According to SevenNet-0 (machine-learned potential), monoclinic AuLiS2 (C2/c) has a volume of 19.6 Å³ per atom.
According to DFT-PBE, tetragonal AlTiC2 (P4/mmm) has a volume of 10.0 Å³ per atom.
According to DFT-PBEsol, tetragonal MgAlCH (P4/mmm) (-1.5% strain applied along the [110] axis) has a volume of 9.8 Å³ per atom.
According to DFT-PBEsol, monoclinic ordered Sn0.125Si0.875 (Cm) (+1.5% strain applied along the [100] axis) has a volume of 21.7 Å³ per atom.
At the EAM (force field) level, hexagonal titanium monoaluminide (P-6m2) (-2% biaxial strain parallel to (0001)) shows a volume of 17.1 Å³ per atom.
In experiments on Fe3O4 (F-43m), the volume is 10.56 Å³/atom (diffraction). According to DFT-PBEsol, cubic ferrosoferric oxide (F-43m) has a volume of 10.3 Å³ per atom.
At the PET-OMat-S (machine-learned potential) level, monoclinic Ga3Sb2N (Cc) shows a volume of 22.1 Å³ per atom.
According to DFT-PBEsol, hexagonal Ru6La2SiGe3 (P-6m2) has a volume of 16.9 Å³ per atom.